{"formula": "orthorhombic Ca2Cu", "sg": "#62", "case": "+3.6% uniaxial deformation along [100]", "xc": "DFT-PBE", "computed band gap [eV]": 0.00}
{"formula": "SrAl2HfO6", "sg": "Imm2", "case": "-3% uniaxial strain along [100]", "xc": "HSE06@PBE", "computed band gap [eV]": 5.97}
{"formula": "PtCu4", "sg": "R-3m", "case": "+1% biaxial strain in the (0001) plane", "xc": "WC", "computed band gap [eV]": 0.00}
{"formula": "trigonal Sr2TiSnS6", "sg": "#164", "xc": "DFT-HSE06", "computed band gap [eV]": 1.07}
{"formula": "Ga4AlNAs4", "sg": "I-4m2", "xc": "PBE0", "computed band gap [eV]": 1.59}
{"formula": "orthorhombic PbSnSTe", "sg": "#59", "case": "-1.2% uniaxial deformation along [001]", "xc": "B3LYP", "remark": "doubtful: the step to a band edge, which was taken from another method's bands, may not hold here", "computed band gap [eV]": 0.94}
{"formula": "MgVAsO6", "sg": "Cm", "case": "at 1.5 GPa", "xc": "DFT-HSE06", "computed band gap [eV]": 3.87}
{"formula": "tetragonal Sn2PbSi", "sg": "#115", "case": "lattice fixed to that of Sn2GeSi", "xc": "DFT (LDA)", "computed band gap [eV]": 0.00}
{"formula": "hexagonal InGaSSe", "sg": "#187", "case": "(0001)-plane biaxial strain: +2%, cell clamped out of plane", "xc": "HSE06@PBE", "computed band gap [eV]": 0.95}
{"formula": "perovskite-type RbNbO3", "sg": "#38", "xc": "rev-vdW-DF2", "computed band gap [eV]": 2.26}
{"formula": "Hf2NbCr2C5", "sg": "R3m", "case": "spins alternating (10-10) planes", "xc": "DFT-PBEsol", "computed band gap [eV]": 0.00}
{"formula": "B20 RuSi", "xc": "revPBE", "computed band gap [eV]": 0.24, "experimental value": "band gap = 0.31 eV (activated resistivity)"}
{"formula": "MgZn3Te4", "sg": "P3m1", "case": "on the lattice of CdZn3Te4", "xc": "HSE06@PBE", "computed band gap [eV]": 1.93, "experimental value": "unstrained MgZn3Te4 (alloy, F-43m): band gap = 2.4 eV (UV-vis-NIR transmittance)"}
{"formula": "tetragonal SrPbSn2Se6", "sg": "#123", "xc": "DFT-PBEsol", "computed band gap [eV]": 0.00}
{"formula": "cubic Pb2ZrTiO6", "sg": "#225", "xc": "PBE0", "remark": "doubtful: the step to a band edge, which was taken from another method's bands, may not hold here", "computed band gap [eV]": 4.52}
{"formula": "monoclinic HfZr3Si4", "sg": "#6", "xc": "LAK", "computed band gap [eV]": 0.00}
{"formula": "monoclinic TiGeSiO6", "sg": "#3", "case": "-1% uniaxial deformation along [010]", "xc": "DFT-HSE06", "computed band gap [eV]": 6.03}
{"formula": "TiGe", "sg": "F-43m", "case": "on the lattice of PbGe", "xc": "DFT-PBEsol", "computed band gap [eV]": 0.37}
{"formula": "trigonal Na3Cl2I", "sg": "#164", "case": "(0001)-plane biaxial strain: +2.4%, cell clamped out of plane", "xc": "GW (G0W0 from LDA)", "computed band gap [eV]": 5.07}
{"formula": "tetragonal Pb6SnSe7", "sg": "#139", "case": "+2% uniaxial deformation along [001]", "xc": "DFT-r2SCAN", "computed band gap [eV]": 0.40}
{"formula": "w-BN", "sg": "#186", "xc": "SCAN", "computed band gap [eV]": 5.72, "experimental value": "BN (hexagonal, P63/mmc): band gap = 6.4 eV (approximate)"}
{"formula": "trigonal In2GaAlN4", "sg": "#156", "xc": "HSE06@PBE", "computed band gap [eV]": 1.54}
{"formula": "trigonal TaMoS3Se", "sg": "#156", "case": "+1.6% isotropic strain within the (0001) plane", "xc": "rev-vdW-DF2", "computed band gap [eV]": 0.00}
{"formula": "rhombohedral Y3AlO6", "sg": "#146", "xc": "DFT-HSE06", "computed band gap [eV]": 6.31}
{"formula": "tetragonal Se3MoO12", "sg": "#75", "xc": "DFT-PBE", "remark": "doubtful: the gap is so narrow that the bands may be crossed or inverted", "computed band gap [eV]": 0.02}
{"formula": "Ta2H", "sg": "C2/m", "xc": "DFT-r2SCAN", "computed band gap [eV]": 0.00}
{"formula": "2H delafossite AgCoO2", "case": "+2.25% isotropic strain within the (0001) plane", "xc": "DFT-HSE06", "remark": "doubtful: the step to a band edge, which was taken from another method's bands, may not hold here", "computed band gap [eV]": 2.62}
{"formula": "monoclinic YLaSi2O7", "sg": "#5", "xc": "DFT (LDA)", "computed band gap [eV]": 4.64}
{"formula": "hexagonal Lu2Sc2Ge3", "sg": "#187", "case": "at p = 6 GPa", "xc": "DFT-PBEsol", "computed band gap [eV]": 0.00}
{"formula": "rhombohedral AgBiSe2", "sg": "#166", "case": "-1.5% uniaxial deformation along [0001]", "xc": "DFT-PBE", "remark": "doubtful: the gap is so narrow that the bands may be crossed or inverted", "computed band gap [eV]": 0.13, "experimental value": "unstrained AgBiSe2 (P-3m1): band gap = 0.6 eV (at an unstated temperature)"}
{"formula": "trigonal In2Ga2SSe3", "sg": "#156", "xc": "GW (G0W0 from PBE)", "computed band gap [eV]": 1.02}
{"formula": "orthorhombic CdGa2As2", "sg": "#65", "xc": "DFT-PBEsol", "computed band gap [eV]": 0.00}